Simulation summary

Crystal & Space group & System & Theory & Volume [Å³/atom] & lab value \\
\hline
NbHfPb$_2$O$_6$ & P4/mmm & - & DFT-PBE & 14 & - \\
IrSn$_2$ & Fm$\bar{3}$m & - & DFT (LDA) & 21 & volume = 21.22 Å³/atom (diffraction) \\
W3Ta3PtAg & Pmmm & - & DFT (LDA) & 16 & - \\
ordered Mo$_{0.5}$W$_{0.5}$PCl & P$\bar{6}$m2 & - & DFT (LDA) & 16 & - \\
Sb$_6$AlP$_4$As$_3$ & R3m & - & MACE-MPA-0 (machine-learned potential) & 32 & - \\
Pb$_2$CaMoO$_6$ & Fm$\bar{3}$m & - & DFT (LDA) & 14 & - \\
B19 TiPd & - & - & PET-MAD-S 1.6 (machine-learned potential) & 15 & TiPd (Pm-3m): volume = 16.08 Å³/atom (diffraction) \\
ordered YTa$_{0.5}$Nb$_{0.5}$O$_4$ & P2 & under 12 GPa pressure & DFT-PBE & 12 & - \\